Task: estimate the r²SCAN+rVV10 result for barium ruthenium iodide (BaRuI6) [P-1].
Answer: largest atomic magnetic moment 0.73 μB, μ_0M_s 0.00 T and energy of the lowest non-ferromagnetic order relative to the ferromagnetic state -12 meV per magnetic atom

Task: estimate the r²SCAN+U result for erbium nickel scandium oxide (ErNi2ScO5) [P-1].
Answer: E_hull (compound itself excluded from the hull) 36 meV atom⁻¹

Task: estimate the r2SCAN result for Ca4SnBi4 intermetallic [P3m1].
Answer: theoretical density 6.09 g/cm3, E_hull (compound itself excluded from the hull) 28 meV atom⁻¹, cohesive energy 3.11 eV per atom and N(E_F) 0.07 per eV per atom

Task: estimate the r2SCAN result for zinc hafnium nitride (Zn4HfN4) [Pnnm].
Answer: theoretical density 7.82 g/cm3, E_hull (compound itself excluded from the hull) 32 meV atom⁻¹ and cohesive energy 4.00 eV per atom

Q: What does r²SCAN+rVV10 give for copper molybdenum telluride (Cu2MoTe5) [P2]?
A: The net magnetization is 0.00 μ_B/atom.

Q: What does r2SCAN give for Na2Be2Ni7ScAl12O36 [P3]?
A: The G is 122 GPa and the Young's modulus (Y) is 305 GPa.

Task: estimate the r²SCAN+rVV10 result for VOSe [P2_1/c] (remark: the magnetic order is undecided).
Answer: largest atomic magnetic moment 1.00 μB, μ_0M_s 0.24 T and energy of the lowest non-ferromagnetic order relative to the ferromagnetic state -1 meV per magnetic atom

Task: estimate the r2SCAN result for ordered Sc0.75Al0.25N [Pmn2_1].
Answer: E_f -1.90 eV per atom

Q: What does r2SCAN give for NiPd7 intermetallic [Fm-3m]?
A: The largest atomic magnetic moment is 1.14 μB, the μ_0M_s is 0.34 T, the absolute spin polarisation at the Fermi level is 70 % and the energy of the lowest non-ferromagnetic order relative to the ferromagnetic state is 49 meV per magnetic atom.

Task: estimate the r²SCAN+U result for a (100) slab of iron fluoride (FeF3) [P2_1/m].
Answer: surface energy 0.39 J m-2

Task: estimate the r²SCAN+U result for sodium manganese oxide (NaMnO2) [P2_1/c].
Answer: net magnetization 0.00 μ_B/atom

Task: estimate the r²SCANh result for BaCaSn intermetallic [Pnma].
Answer: atomic volume 38.1 Å^3/atom

Q: What does r2SCAN give for gold indium hafnium oxide (AuInHfO5) [P2_12_12_1]?
A: The E_f is -2.02 eV per atom.

Q: What does r2SCAN give for calcium iron oxide (Ca5Fe6O14) [Cmc2_1]?
A: The theoretical density is 3.66 g/cm3, the E_hull (compound itself excluded from the hull) is 38 meV atom⁻¹ and the cohesive energy is 5.44 eV per atom.

Q: What does HSE06 fit to orders, Monte Carlo give for CuNiO2 [I41/amd] (transition: Néel)?
A: The T_N from exchange constants fitted to HSE06 energies of spin configurations is 246 K.

Task: estimate the r2SCAN result for Th2Mn3Al intermetallic [R-3m].
Answer: atomic volume 20.7 Å^3/atom

Q: What does r2SCAN give for Sr3PtN2S2 [P-4m2]?
A: The E_f is -1.27 eV per atom.

Task: estimate the r2SCAN result for CrB2 [P63/mmc].
Answer: largest atomic magnetic moment 1.82 μB, μ_0M_s 0.00 T, absolute spin polarisation at the Fermi level 0.00 % and energy of the lowest non-ferromagnetic order relative to the ferromagnetic state -42 meV per magnetic atom
Experiment gives CrB2 (P6/mmm) an ordered moment of 0.5 μB (for Cr, in a cycloidal order, by neutron scattering, on a very thin sample).

Q: What does PBEsol give for the (010) surface of Tl2SnS2 [Fddd]?
A: The surface energy is 0.18 J m-2.

Task: estimate the r2SCAN result for BC6N [R3m].
Answer: G 500 GPa and Young's modulus (Y) 1080 GPa

Task: estimate the r²SCAN+U result for magnesium nickel manganese oxide (Mg4Ni3Mn5O16) [P2/m] (remark: the magnetic order is undecided).
Answer: net magnetization 0.32 μ_B/atom

Q: What does r2SCAN give for a (210) slab of Heusler Fe2TiAl?
A: The surface energy is 2.15 J m-2.

Task: estimate the r²SCAN+DMFT at 600 K with a fixed double counting, paramagnetic result for CoNi2Cu2 intermetallic [R-3m] (double counting: fixed, bands: r2scan, kelvin: 600).
Answer: DMFT-calculated electronic gap of the paramagnet 0.0 eV

Task: estimate the r2SCAN result for a (001) slab of tantalum niobium nitride (TaNb2N5) [Cmcm].
Answer: surface energy 1.33 J m-2

Q: What does r2SCAN give for Ti6CuGa [P3m1]?
A: The largest atomic magnetic moment is 1.12 μB, the μ_0M_s is 0.00 T and the absolute spin polarisation at the Fermi level is 0.00 %.

Task: estimate the r2SCAN result for the (001) surface of Ta24Os5Au3 [P4/mmm].
Answer: surface energy 2.67 J m-2

Q: What does r²SCAN+rVV10 give for a (110) slab of lithium gallium iodide (LiGaI4) [P2_1/c]?
A: The surface energy is 0.14 J m-2.

Task: estimate the r2SCAN result for FeIr2Zn [Fm-3m].
Answer: G 112 GPa and Young's modulus (Y) 293 GPa

Q: What does r²SCAN+rVV10 give for Cu2PSe4F [I4/mmm]?
A: The atomic volume is 18.0 Å^3/atom.

Q: What does r2SCAN give for a (211) slab of FeCo2Rh2 intermetallic [P4/m]?
A: The surface energy is 2.08 J m-2.

Q: What does r²SCAN+rVV10 give for lanthanum palladium sulfide (La2PdS5) [Pnma] (no spin)?
A: The E_f is -1.58 eV per atom.

Task: estimate the r²SCAN+rVV10 result for cadmium telluride (CdTe) [P4_2/mnm].
Answer: theoretical density 5.46 g/cm3, E_hull (compound itself excluded from the hull) 55 meV atom⁻¹ and cohesive energy 2.36 eV per atom
Experimentally, CdTe (ZnS type, F-43m) has a cohesive energy of 99 kcal/mol (atomization enthalpy at 298 K, thermochemical cycle). Experimentally, CdTe (sphalerite, F-43m) has a density of 5.8569 g/cm³ (298 K, X-ray density).